Task: estimate the DD-r2SCANH result for BiLaNa2Te4 [P2/m].
Answer: computed band gap 2.07 eV

Q: What does PBEsol give for In4NSbPAs [Cm] (ε = +1.5% along [010], all other strain components zero)?
A: The computed band gap is 0.00 eV.

Q: What does PBEsol+DMFT give for NbHfAsP [P6_3mc]?
A: The computed band gap is 0.00 eV.

Task: estimate the PBEsol result for Ir3Zn [I4/mmm].
Answer: computed band gap 0.00 eV

Task: estimate the GW (G0W0@HSE06) result for ordered CsBr0.75I0.25 [Cmmm].
Answer: computed band gap 6.45 eV

Task: estimate the PBEsol result for Al2GaInSb4 [Amm2] (remark: doubtful: the gap is so narrow that the bands may be crossed or inverted).
Answer: computed band gap 0.13 eV

Q: What does HSE06 give for Pd2InMg [Fm-3m]?
A: The computed band gap is 0.00 eV.

When SiO2 (amorphous, fused silica) at ambient pressure is measured, the band gap is 9.0 eV (298 K).
Task: estimate the PBE0 result for pyrite-type SiO2 (at 1.5 GPa).
Answer: computed band gap 7.47 eV

Q: What does HSE06 give for SbInSe2 [R3m] (on the lattice of AlInSe2)?
A: The computed band gap is 0.00 eV.

Task: estimate the HISS result for AgCuAl4 [P4/mmm].
Answer: computed band gap 0.00 eV

Task: estimate the HSE06 result for Cs2PoBrCl5 [I4mm] (+3% biaxial strain parallel to (100), zero out-of-plane strain).
Answer: computed band gap 4.01 eV

Measurements on Mg0.5Zn0.5O (alloy) find a band gap of 4.5 eV (film, metastable solid solution).
Task: estimate the PBEsol result for ordered Mg0.5Zn0.5O [Pmmn] ((100) plane strained biaxially by -1.5%).
Answer: computed band gap 2.45 eV

Q: What does PBEsol+D3(BJ) give for CsKAuP [P21/m] (at 1 GPa)?
A: The computed band gap is 0.79 eV.

Q: What does PBEsol give for AgCuLa2 [R3m]?
A: The computed band gap is 0.00 eV.

Task: estimate the PBEsol result for Cd3Al2Se6 [R3].
Answer: computed band gap 1.38 eV

Task: estimate the HISS result for AlGa4As3Sb2 [R3m].
Answer: computed band gap 0.79 eV

Q: What does HSE06 give for CoNiTa4 [I422] (uniaxially strained by +1.5% along [001])?
A: The computed band gap is 0.00 eV.

Q: What does evGW@r2SCAN give for RbCd2BO3Cl2 [R32]?
A: The computed band gap is 5.67 eV.

Experiment gives unstrained MoGe2 (phase not stated) a band gap of 0 eV (metallic, no gap).
Task: estimate the r2SCAN+D3(BJ) result for beta-MoGe2 (uniaxially strained by +1.6% along [001]).
Answer: computed band gap 0.00 eV

Task: estimate the PBEsol result for AlInYLa [F-43m] (keeping the LaYInZn lattice).
Answer: computed band gap 0.00 eV

Task: estimate the HSE06 result for Hg2Au2Ba3As4 [P-3m1].
Answer: computed band gap 0.00 eV

Q: What does HSE06 give for WNbSe2Te2 [P3m1]?
A: The computed band gap is 0.00 eV.

Task: estimate the HISS result for L12 PbPt3.
Answer: computed band gap 0.00 eV

Q: What does HSE06+D3(BJ) give for Hf2SnS4TeSe [Cm]?
A: The computed band gap is 0.00 eV.

Q: What does HSE06 give for RuLiBr6 [R-3] (remark: not the ground state)?
A: The computed band gap is 0.61 eV.

Task: estimate the MS2 result for Al4RhBaSi2 [P4/mmm].
Answer: computed band gap 0.00 eV

Task: estimate the N12-SX result for AlB3PAs3 [Pm].
Answer: computed band gap 0.54 eV

As measured, unstrained RuSe2 (pyrite, Pa-3) has an optical gap of 1.0 eV (polycrystal).
Q: What does HSE06+D3(BJ) give for RuSe2 [C2/m] (+1.2% [001]/[010] shear strain) (remark: doubtful: the gap is so narrow that the bands may be crossed or inverted)?
A: The computed band gap is 0.08 eV.

In the lab, unstrained InS (Pnnm) shows a band gap of 1.9 eV (single crystal, 300 K, optical measurements).
Q: What does vdW-DF2 give for InS [Pnnm] (+1% biaxial strain in the (001) plane, other dimensions held)?
A: The computed band gap is 1.12 eV.

Q: What does HSE06 give for Cu2Pt3La [P6/mmm] (keeping the LaNi3Cu2 lattice)?
A: The computed band gap is 0.00 eV.

Task: estimate the optB88-vdW result for Cd4N2BrI [R-3m].
Answer: computed band gap 0.00 eV

Task: estimate the mBEEF result for GaPt2Sc [P6_3/mmc].
Answer: computed band gap 0.00 eV